DFT results

formula & space group & observed & functional & remark & result \\
\hline
Cr3Ta3N & Fd-3m & - & r2SCAN & - & maximum local moment m_max 0.78 Bohr magnetons; Js 0.09 T; magnitude of the spin polarisation P at the Fermi energy 54 % \\
Sn3Na2B3N3Se4 & P321 & - & r2SCAN+rVV10 & - & formation energy -0.9 eV/atom \\
La13Cs11N2S23 & Pm & - & r2SCAN & - & V/N 31 Å^3/atom \\
MoGa8Ag7Te4S12 & P1 & - & r2SCAN & - & maximum local moment m_max 2.76 Bohr magnetons; Js 0.00 T; energy of the lowest non-ferromagnetic order relative to the ferromagnetic state -32 meV per magnetic atom \\
tetragonal Heusler CoRh2Sb & - & ordered moment = 2.24 μB (tetragonal D022 Heusler, single crystal, for Co, 10 K, single-crystal neutron diffraction), saturation moment per atom = 0.65 μB (tetragonal D0_22 Heusler, single crystal, 2 K, magnetometry) & r2SCAN & - & maximum local moment m_max 2.05 Bohr magnetons; Js 0.45 T; magnitude of the spin polarisation P at the Fermi energy 29 %; energy of the lowest non-ferromagnetic order relative to the ferromagnetic state 59 meV per magnetic atom \\
Ni5Si3 & Pmmn & - & r2SCAN & - & V/N 11 Å^3/atom \\
BaNd2In2O7 & P42/mnm & - & HSE06 & - & V/N 15 Å^3/atom \\
Zr3LaC2N2 (0001) & R-3m & - & r2SCAN & on (0001), nearest to La and N & NH3 dissociated-state energy with the fragments next to each other (r2SCAN meta-GGA) -1.68 eV \\